DFT results

When MgRb$_2$STe$_2$Zn (space group Cm, #8) is calculated with PBEsol, the hole effective mass (harmonic mean over directions) is 0.521 m0, the arithmetic mean of the Voigt and Reuss shear moduli is 11.51 GPa, the VRH-averaged elastic modulus E is 29.21 GPa, the ν (Hill average) is 0.268 and the aggregate compressional wave velocity V$_P$ is 2.984 km s⁻¹. We ran r2SCAN on Br$_2$HgI$_2$Ti$_2$ (space group C2/m, #12) (remark: doubtful: the gap is so narrow that the bands may be inverted) and found that its average electron effective mass is 1.22 m0. We ran BLYP on ZnO (zinc oxide) ([1-100]–[11-20] shear strain: +4.5%) and found that its E$_{strain}$ is 4.222 meV/atom and its shear stress is 1.849 GPa. When Al$_3$GaP$_3$Sb (space group Amm2, #38) is calculated with AM05, the formation energy per atom is -0.35 eV per atom. When Ag4S3O3 (space group P1) (-1% biaxial strain in the (100) plane) is calculated with GW (G0W0@HSE06) (remark: doubtful), the theoretical E$_{gap}$ is 1.02 eV. When the sodium copper sulfide NaCuS (space group P6$_3$/mmc, #194) is calculated with r2SCAN+D3(BJ), the cell volume per atom is 17.1 Å³ per atom. When the magnesium copper tungsten oxide MgCu$_2$WO$_6$ (space group R3, #146) is calculated with PET-OMat-S (machine-learned potential), the lowest q = 0 optical phonon frequency ν$_{opt}$ (minus sign if imaginary) is 78.25 cm^-1. When Co$_2$PtNi$_2$ intermetallic (space group C2/m, #12) is calculated with r2SCAN, the net magnetization is 1.16 μB/atom. We ran LDA on B$_2$CSe (space group I-42d, #122) (same cell size and shape as B$_2$CS) and found that its theoretical E$_{gap}$ is 0.53 eV. We ran r2SCAN on Al5P2As2Sb (space group R3m) and found that its theoretical direct band gap is 1.222 eV. We ran HSEsol on Mg$_4$MoO$_{10}$Te (space group Amm2, #38) and found that its cell volume per atom is 11.7 Å³ per atom. When Ti$_3$Ru$_2$Au intermetallic (space group P4/mmm, #123) is calculated with PBEsol, the K$_0$ is 198 GPa. We ran r2SCAN on Mg3CdSSeTe2 (space group Cm) and found that its cell volume per atom is 29.3 Å³ per atom. We ran LAK on Li5Cu (space group P4/mmm) and found that its electronic density of states near the Fermi level (within about 0.2 eV) is 0.394 states/eV per atom. We ran HSE06 on the barium manganese phosphide BaMn$_2$P$_2$ (space group P-3m1, #164) (remark: doubtful: it relaxed to a cell whose proportions differ from the given one's by over 8%) and found that its cell volume per atom is 24.3 Å³ per atom. Measurements on BaMn2P2 (I4/mmm) find a volume of 21.29 Å³/atom (diffraction). When Ac$_4$N$_2$O$_2$Se (space group C2/m, #12) is calculated with PBEsol (remark: doubtful), the direction-averaged optical dielectric constant is 6.336 and the polarization-averaged long-wavelength refractive index is 2.517. We ran r2SCAN+rVV10 on As$_2$Se$_3$ (arsenic selenide) (space group Pnma, #62) and found that its theoretical direct band gap is 0.958 eV. Experiment gives As2Se3 (phase not stated) a smallest direct gap of 2.0 eV (single crystal, 300 K, optical absorption). When Ba2RuZnO6 (space group Fm-3m) (+2% uniaxial strain along [111]) is calculated with CHGNet 0.3.0 (machine-learned potential) (remark: not the ground state), the lowest q = 0 optical phonon frequency ν$_{opt}$ (minus sign if imaginary) is -53.04 cm^-1. When Pb$_8$S$_3$SeTe$_4$ (space group R-3m, #166) is calculated with r2SCAN, the average electron effective mass is 0.16 m0. We ran r2SCAN+rVV10 on S$_2$SeTeW$_2$ (space group Cm, #8) (uniaxial [001] strain of +1%, laterally clamped) and found that its mean NN distance is 2.483 Å, its shortest W–X distance (X in the first shell) is 2.394 Å and its longest W bond length in the first coordination shell is 2.715 Å. When Ga$_2$MgSe$_2$Te$_2$ (space group C2, #5) is calculated with SevenNet-0 (machine-learned potential), the cell volume per atom is 29.3 Å³ per atom. When Cu$_2$GeS$_3$SeZn (space group Cm, #8) is calculated with HSE06, the formation energy per atom is -0.56 eV per atom. We ran PBEsol on YMn2Ga2 (space group I4/mmm) (remark: not the ground state) and found that its stiffness matrix element C13 is 79.41 GPa, its stiffness matrix element C33 is 162.9 GPa, its stiffness matrix element C44 is 68.03 GPa, its largest local magnetic moment (spin contribution) is 2.469 μ_B and its ν (Hill average) is 0.317. When the lead cadmium sulfide Pb$_2$CdS$_3$ (space group Immm, #71) ((001)-plane biaxial strain: +3%) is calculated with PET-MAD-S 1.6 (machine-learned potential), the cell volume per atom is 25.4 Å³ per atom.